* wurtzite BP: WC mh* (harmonic average over directions) 0.365 m₀
* CaAl2C2 in P-3m1: revPBE mh* (harmonic average over directions) 0.472 m₀
* AlAs: WC mh* (harmonic average over directions) 0.229 m₀
* hexagonal Li3P in P63/mmc, +1% biaxial strain in the (11-20) plane: PBEsol mh* (harmonic average over directions) 0.611 m₀, GH 34.17 GPa, Young's modulus E in the Hill approximation 79.19 GPa, strain energy per atom 0.730 meV per atom, mean in-plane stress σ∥ (positive = tensile) 0.993 GPa
* LiBiSe2 in R-3m, #166: LDA mh* (harmonic average over directions) 0.596 m₀
* Cu4ICl3 in P-43m, #215: PBEsol mh* (harmonic average over directions) 0.594 m₀, GH 12.65 GPa, Young's modulus E in the Hill approximation 35.35 GPa, Γ-point frequency of the computational cell's topmost phonon branch 232.7 cm^-1, energy of mixing ΔE_mix (reference states: CuI and CuCl, both in space group F-43m) 16.97 meV per atom, Poisson's ratio (Voigt–Reuss–Hill average) 0.397
* alpha-GeTe in R3m, #160, -0.8% (0001) biaxial strain: PBEsol mh* (harmonic average over directions) 0.120 m₀, GH 34.91 GPa, Young's modulus E in the Hill approximation 83.37 GPa, elastic stiffness constant C11 110.1 GPa, elastic stiffness constant C12 20.57 GPa; vs lab value: GeTe (R3m): hole mass = 0.3 m_e (2e+20 carriers per cm³, density-of-states); unstrained GeTe (R3m): shear modulus = 23.4 GPa (ultrasonic pulse-echo time of flight), Young's modulus = 50.9 GPa (resonant ultrasound spectroscopy at room temperature)
* AlB2N2P in I-4m2, #119, +1.2% (001) biaxial strain: r2SCAN mh* (harmonic average over directions) 0.391 m₀
* ZnSiN2 in R-3m, #166, +1.6% (0001) biaxial strain, out-of-plane dimension fixed: PBE mh* (harmonic average over directions) 0.688 m₀, strain energy per atom 8.293 meV per atom, mean in-plane stress σ∥ (positive = tensile) 9.328 GPa
* Sc3AlN4 in I4/mmm, #139, -1% (001) biaxial strain: optB88-vdW mh* (harmonic average over directions) 0.323 m₀
* B1 BaS, +1% (001) biaxial strain: PBE+D3(BJ) mh* (harmonic average over directions) 0.561 m₀, strain energy per atom 1.955 meV per atom, mean in-plane stress σ∥ (positive = tensile) 1.067 GPa
* MgGeN2 in R-3m: PBEsol mh* (harmonic average over directions) 0.716 m₀, GH 152.7 GPa, Young's modulus E in the Hill approximation 364.4 GPa, elastic stiffness constant C11 454.8 GPa, elastic stiffness constant C12 114.2 GPa
* Rb2NaRhF6 in Fm-3m, #225, using the K2NaRhF6 cell parameters: LDA mh* (harmonic average over directions) 6.162 m₀
* InAl2Sb3 in P3m1, #156: LDA mh* (harmonic average over directions) 0.128 m₀
* OsAs2 in Pnnm, #58, using the FeAs2 cell parameters: rSCAN mh* (harmonic average over directions) 1.199 m₀
* InAl3Sb2As2 in P-4m2: r2SCAN mh* (harmonic average over directions) 0.188 m₀